Computed values

1. BaCaZr2O6 in Amm2: DFT-HSE06 calculated smallest direct gap 5.361 eV
2. α-Si<sub>3</sub>N<sub>4</sub>, (0001) biaxial strain, ε = -0.75%: DFT-HSE06 calculated band gap 6.24 eV [experimental value: unstrained Si3N4 (P31c): optical gap 5.6 eV (powder, diffuse reflectance edge)]